Formula & Space group & Case & Functional & Result & measured \\
\hline
half-Heusler LuNiSb & F-43m & - & DFT-r2SCAN & lattice parameter a 6.233 Å; ρ_calc 9.749 g cm⁻³; mean distance to the closest neighbouring atom 2.699 Å & a = 6.219 Å (diffraction) \\
Gd2S3-type scandium oxide & - & - & DFT-HSE06 & lattice parameter a 5.604 Å; lattice parameter b 3.052 Å; cell parameter along the c axis 12.13 Å; ρ_calc 4.416 g cm⁻³; mean distance to the closest neighbouring atom 2.093 Å & Sc2O3 (Ia-3): density 3.864 g/cm³ (powder, given as specific gravity) \\
Mo4S2Se5Te & P3m1 & - & rev-vdW-DF2 & lattice parameter a 3.295 Å; cell parameter along the c axis 25.97 Å; ρ_calc 6.599 g cm⁻³; mean distance to the closest neighbouring atom 2.526 Å & - \\
Ti3Ni4Ge4 & Immm & -0.5% biaxial strain in the (001) plane & DFT-r2SCAN & lattice parameter a 3.759 Å; lattice parameter b 6.402 Å; cell parameter along the c axis 12.44 Å; ρ_calc 7.420 g cm⁻³; mean distance to the closest neighbouring atom 2.420 Å; minimum first-shell distance around Ti 2.651 Å & - \\
BiLuO4 & P21/c & +0.5% strain applied along the [001] axis & DFT-HSE06 & lattice parameter a 7.706 Å; lattice parameter b 5.378 Å; cell parameter along the c axis 7.703 Å; ρ_calc 9.399 g cm⁻³; mean distance to the closest neighbouring atom 2.084 Å; minimum first-shell distance around Bi 2.034 Å & - \\
FeMn & P-3m1 & - & DFT-r2SCAN & lattice parameter a 3.830 Å; cell parameter along the c axis 4.833 Å; ρ_calc 8.988 g cm⁻³; mean distance to the closest neighbouring atom 2.280 Å & - \\
MnCuRbTe2 & I-4m2 & +2.4% strain applied along the [001] axis & DFT-HSE06 & lattice parameter a 4.392 Å; cell parameter along the c axis 15.80 Å; ρ_calc 5.003 g cm⁻³; mean distance to the closest neighbouring atom 2.970 Å; minimum first-shell distance around Mn 2.746 Å; largest Mn–ligand distance in the first coordination shell 3.106 Å & - \\
Pt7In3 & C2/m & at 10 GPa & DFT-r2SCAN & lattice parameter a 14.37 Å; lattice parameter b 4.022 Å; cell parameter along the c axis 5.635 Å; ρ_calc 17.92 g cm⁻³; mean distance to the closest neighbouring atom 2.761 Å; minimum first-shell distance around Pt 2.730 Å & - \\
In5Ga2As2Sb5 & R3m & - & DFT-r2SCAN & lattice parameter a 4.463 Å; cell parameter along the c axis 76.64 Å; ρ_calc 5.547 g cm⁻³; mean distance to the closest neighbouring atom 2.677 Å; minimum first-shell distance around Sb 2.654 Å; largest Sb–ligand distance in the first coordination shell 2.846 Å & - \\
InAgTeS & I212121 & -2% strain applied along the [100] axis & DFT-r2SCAN & lattice parameter a 5.961 Å; lattice parameter b 6.375 Å; cell parameter along the c axis 12.12 Å; ρ_calc 5.513 g cm⁻³; mean distance to the closest neighbouring atom 2.597 Å; minimum first-shell distance around Te 2.775 Å & - \\
FeTa5 & P4/mmm & - & DFT-r2SCAN & lattice parameter a 3.205 Å; cell parameter along the c axis 9.872 Å; ρ_calc 15.72 g cm⁻³; mean distance to the closest neighbouring atom 2.775 Å & - \\
PtZn8 & I4/mmm & +1% biaxial strain in the (001) plane & DFT-r2SCAN & lattice parameter a 8.245 Å; cell parameter along the c axis 3.734 Å; ρ_calc 9.395 g cm⁻³; mean distance to the closest neighbouring atom 2.693 Å; minimum first-shell distance around Zn 2.692 Å; largest Zn–ligand distance in the first coordination shell 2.751 Å & - \\
Ru2TaZr & P4/mmm & - & DFT-r2SCAN & lattice parameter a 3.152 Å; cell parameter along the c axis 6.648 Å; ρ_calc 11.92 g cm⁻³; mean distance to the closest neighbouring atom 2.750 Å; minimum first-shell distance around Ru 2.718 Å; largest Ru–ligand distance in the first coordination shell 3.538 Å & - \\
Ag4Au3 & Immm & - & DFT-r2SCAN & lattice parameter a 2.903 Å; lattice parameter b 4.125 Å; cell parameter along the c axis 20.33 Å; ρ_calc 13.95 g cm⁻³; mean distance to the closest neighbouring atom 2.896 Å & - \\
Zn4BeMgS6 & Cm & -1% strain applied along the [100] axis & DFT-HSE06 & lattice parameter a 6.500 Å; lattice parameter b 11.42 Å; cell parameter along the c axis 6.221 Å; ρ_calc 3.505 g cm⁻³; mean distance to the closest neighbouring atom 2.251 Å; minimum first-shell distance around S 2.120 Å & - \\
SnIrMn2Sc3Ge2 & Amm2 & +3% strain applied along the [010] axis & DFT-PBEsol & lattice parameter a 4.042 Å; lattice parameter b 11.74 Å; cell parameter along the c axis 6.535 Å; ρ_calc 7.506 g cm⁻³; mean distance to the closest neighbouring atom 2.631 Å; minimum first-shell distance around Ir 2.578 Å & - \\
MnCa2S3 & C2/m & - & DFT-PBEsol & lattice parameter a 6.709 Å; lattice parameter b 3.856 Å; cell parameter along the c axis 9.358 Å; ρ_calc 3.173 g cm⁻³; mean distance to the closest neighbouring atom 2.689 Å; lattice parameter β (conventional cell) 90.16 degrees & - \\
TaHf & Pm-3m & - & DFT-PBEsol & lattice parameter a 3.378 Å; ρ_calc 15.48 g cm⁻³; mean distance to the closest neighbouring atom 2.926 Å; minimum first-shell distance around Ta 2.926 Å; largest Ta–ligand distance in the first coordination shell 2.926 Å & - \\
Mo2NbTa & Pmmm & -1% (010) biaxial strain & DFT-r2SCAN & lattice parameter a 3.184 Å; lattice parameter b 4.517 Å; cell parameter along the c axis 4.593 Å; ρ_calc 11.71 g cm⁻³; mean distance to the closest neighbouring atom 2.763 Å; minimum first-shell distance around Nb 2.763 Å & - \\
Sn2Cu2Rb3Cs & Pm & +0.5% (010) biaxial strain & DFT-PBEsol & lattice parameter a 6.238 Å; lattice parameter b 6.704 Å; cell parameter along the c axis 8.007 Å; ρ_calc 4.057 g cm⁻³; mean distance to the closest neighbouring atom 3.076 Å; minimum first-shell distance around Sn 2.485 Å & - \\
C22H14N2O2S & C2/c & +1.6% (100) biaxial strain & r²SCAN+D3(BJ) & lattice parameter a 19.00 Å; lattice parameter b 11.08 Å; cell parameter along the c axis 8.549 Å; ρ_calc 1.428 g cm⁻³; mean distance to the closest neighbouring atom 1.175 Å; minimum first-shell distance around O 1.434 Å & C22H14N2O2S (C2/c): a = 19.249, b = 11.102, c = 8.547 Å (single crystal, 293.1 K, single-crystal X-ray diffraction, on the paper's own axes) \\
Zn3Au2Sc2 & C2/m & +2.4% (100) biaxial strain & DFT-r2SCAN & lattice parameter a 9.254 Å; lattice parameter b 4.448 Å; cell parameter along the c axis 6.530 Å; ρ_calc 8.991 g cm⁻³; mean distance to the closest neighbouring atom 2.630 Å; minimum first-shell distance around Zn 2.460 Å & - \\
V3CaO6 & R3m & - & PBE+U & lattice parameter a 11.44 Å; cell parameter along the c axis 2.885 Å & - \\
TaHfGe & P4/nmm & at 5 GPa & DFT-r2SCAN & lattice parameter a 3.793 Å; cell parameter along the c axis 7.379 Å; ρ_calc 13.52 g cm⁻³; mean distance to the closest neighbouring atom 2.717 Å; minimum first-shell distance around Ge 2.731 Å; largest Ge–ligand distance in the first coordination shell 2.775 Å & - \\
Al6ScMg & P4/mmm & -1% (001) biaxial strain & DFT-r2SCAN & lattice parameter a 5.736 Å; ρ_calc 2.836 g cm⁻³; mean distance to the closest neighbouring atom 2.861 Å; relative change in the (001) interplanar spacing 0.468 % & - \\
Pb3SSe2 & C2/c & - & DFT-HSE06 & lattice parameter a 7.470 Å; lattice parameter b 12.96 Å; cell parameter along the c axis 7.474 Å; ρ_calc 7.904 g cm⁻³; mean distance to the closest neighbouring atom 3.013 Å; lattice parameter β (conventional cell) 109.5 degrees & - \\
Sn4C2TeSe & P-6m2 & at 3 GPa & DFT-r2SCAN & lattice parameter a 3.700 Å; cell parameter along the c axis 13.26 Å; ρ_calc 7.450 g cm⁻³; mean distance to the closest neighbouring atom 2.601 Å; minimum first-shell distance around C 2.480 Å; largest C–ligand distance in the first coordination shell 2.481 Å & - \\
Al5PAs3Sb & Imm2 & Imm2 order with 40% unlike pairs & DFT-HSE06 & lattice parameter a 4.058 Å; lattice parameter b 4.058 Å; cell parameter along the c axis 28.66 Å; ρ_calc 3.606 g cm⁻³; mean distance to the closest neighbouring atom 2.466 Å & - \\
Pt2TiSe3Te3 & P31m & - & r²SCAN+D3(BJ) & lattice parameter a 6.545 Å; cell parameter along the c axis 6.006 Å; ρ_calc 7.883 g cm⁻³; mean distance to the closest neighbouring atom 2.564 Å; minimum first-shell distance around Te 2.650 Å; largest Te–ligand distance in the first coordination shell 2.836 Å & - \\
Fe6BP2 & P-62m & treated as non-magnetic & DFT-r2SCAN & lattice parameter a 5.516 Å; cell parameter along the c axis 3.356 Å; ρ_calc 7.658 g cm⁻³; mean distance to the closest neighbouring atom 2.149 Å & - \\
Ni2Pt3CoSi3 & Imm2 & +1% strain applied along the [001] axis & DFT-r2SCAN & lattice parameter a 2.851 Å; lattice parameter b 4.250 Å; cell parameter along the c axis 19.89 Å; ρ_calc 11.65 g cm⁻³; mean distance to the closest neighbouring atom 2.348 Å; minimum first-shell distance around Ni 2.241 Å & - \\
C12H10N2Te2 & P1 & at 3 GPa & r²SCAN+D3(BJ) & lattice parameter a 5.035 Å; lattice parameter b 6.711 Å; cell parameter along the c axis 8.463 Å; ρ_calc 2.761 g cm⁻³; mean distance to the closest neighbouring atom 1.246 Å; minimum first-shell distance around C 1.086 Å & - \\